## Hg6ZnCd5Se4Te8 (space group Fmm2)
SOGGA11 results
mean atomic volume: 35.7 Å³ per atom

## CrPt6P (space group P4/mmm)
DFT (r2SCAN) results
electronic density of states near the Fermi level (within about 0.2 eV): 0.945 states/eV per atom
spin polarization near the Fermi level: 34.03 %
highest spin magnetic moment among all atomic sites: 3.461 Bohr magnetons

## SrAu$_{2}$SiS$_{4}$ (space group I222)
TASK results
electron band mass: 0.35 m_e

## Fe6Ga2N (space group P4/mmm), +2.4% biaxial strain in the (001) plane, other dimensions held
DFT (PBEsol) results
electronic density of states near the Fermi level (within about 0.2 eV): 0.818 states/eV per atom
spin polarization near the Fermi level: -39.77 %
highest spin magnetic moment among all atomic sites: 2.293 Bohr magnetons
elastic strain energy: 18.68 meV per atom
mean in-plane stress (negative in compression): 10.71 GPa

## Sn$_{2}$Pb$_{2}$GeSTe$_{4}$ (space group Imm2), -0.5% (001) biaxial strain
DFT (r2SCAN) results
remark: doubtful
electron band mass: 0.17 m_e

## 1T-niobium disulfide, at a pressure of 1.5 GPa
DFT (LDA) results
mean atomic volume: 17.4 Å³ per atom

## niobium dioxide (space group Fmm2)
r2SCAN+D3(BJ) results
ρ: 5.546 g/cm^3
average distance from each atom to its closest neighbor: 2.011 Å
lattice constant a: 2.935 Å
b-axis lattice constant: 9.872 Å
cell length c: 5.162 Å
average Nb-site bond length (6 nearest neighbors): 2.071 Å
experiment: NbO2 (tetragonal, I41/a): density = 5.9 g/cm³ (theoretical density)

## AgSbS$_{16}$F$_{6}$ (space group C2/c)
PET-OMAD-S+D3(BJ) (machine-learned potential) results
mean atomic volume: 19.8 Å³ per atom
experiment: volume = 21.92 Å³/atom (diffraction)

## ZnAl$_{2}$B$_{6}$ (space group P6/mmm)
hybrid DFT (HSE06) results
electronic density of states near the Fermi level (within about 0.2 eV): 0.081 states/eV per atom

## Cu$_{9}$In$_{4}$ (space group P$\bar{4}$3m), at a pressure of 5 GPa
DFT (r2SCAN) results
remark: without LO-TO splitting
top zone-centre optical mode: 248 1/cm

## U$_{2}$Fe$_{3}$Al (space group P6$_{3}$/mmc)
SevenNet-0 (machine-learned potential) results
remark: doubtful: it relaxed to a cell whose proportions differ from the given one's by over 8%
mean atomic volume: 15.3 Å³ per atom

## Al$_{5}$MoRh$_{4}$ (space group P4/mmm)
DFT (r2SCAN) results
formation enthalpy: -0.94 eV atom⁻¹

## Li$_{2}$InBS$_{4}$ (space group Ama2)
DFT (PBEsol) results
electron band mass: 0.20 m_e

## La$_{6}$InGa$_{2}$ (space group P$\bar{6}$2m)
DFT (r2SCAN) results
mean atomic volume: 31.5 Å³ per atom

## zinc telluride (space group R$\bar{3}$m)
r2SCAN+D3(BJ) results
remark: doubtful
electron band mass: 0.17 m_e
experiment: ZnTe (cubic (Td), F-43m): electron mass = 0.12 m_e (single crystal)

## FeCo2Al4 (space group I4/mmm)
vdW-DF results
magnetic moment: 0.03 μB per atom

## RbLiSe (space group P4/nmm), uniaxially strained by -2.4% along [100]
DFT (LDA) results
calculated smallest direct gap: 2.244 eV

## Ru$_{4}$Ir$_{5}$ (space group I4/mmm)
DFT (r2SCAN) results
mean atomic volume: 13.9 Å³ per atom

## ZrFe$_{2}$Sb (space group P6$_{3}$/mmc)
PBEsol+SOC results
remark: not the ground state
electronic density of states near the Fermi level (within about 0.2 eV): 0.998 states/eV per atom
highest spin magnetic moment among all atomic sites: 1.605 Bohr magnetons
highest atom-resolved orbital moment m$_{L}$ in absolute value: 0.043 Bohr magnetons

## In$_{2}$Al$_{2}$NP$_{3}$ (space group P3m1)
DFT (PBEsol) results
remark: doubtful: the cell is unstable against strain in DFT
elastic stiffness coefficient c$_{11}$: 86.24 GPa
elastic stiffness coefficient c$_{12}$: 93.87 GPa
elastic stiffness coefficient c$_{13}$: 55.62 GPa
elastic stiffness coefficient c$_{33}$: 172.8 GPa
elastic stiffness coefficient c$_{44}$: 29.71 GPa

## Mg$_{3}$Hg$_{3}$Se$_{4}$Te$_{2}$ (space group P3m1), at a pressure of 1 GPa
DFT (r2SCAN) results
mean atomic volume: 29.4 Å³ per atom

## Ta$_{7}$Ni (space group Im$\bar{3}$m), +0.75% (110) biaxial strain
EAM (force field) results
mean atomic volume: 17.3 Å³ per atom

## LiYbAg2Sb2 (space group P-3m1), -3% biaxial strain in the (0001) plane
hybrid DFT (HSE06) results
calculated band gap: 0.00 eV

## ordered Sn$_{0.5}$Si$_{1.5}$O$_{3}$ (space group R3)
r2SCAN+rVV10 results
calculated band gap: 1.84 eV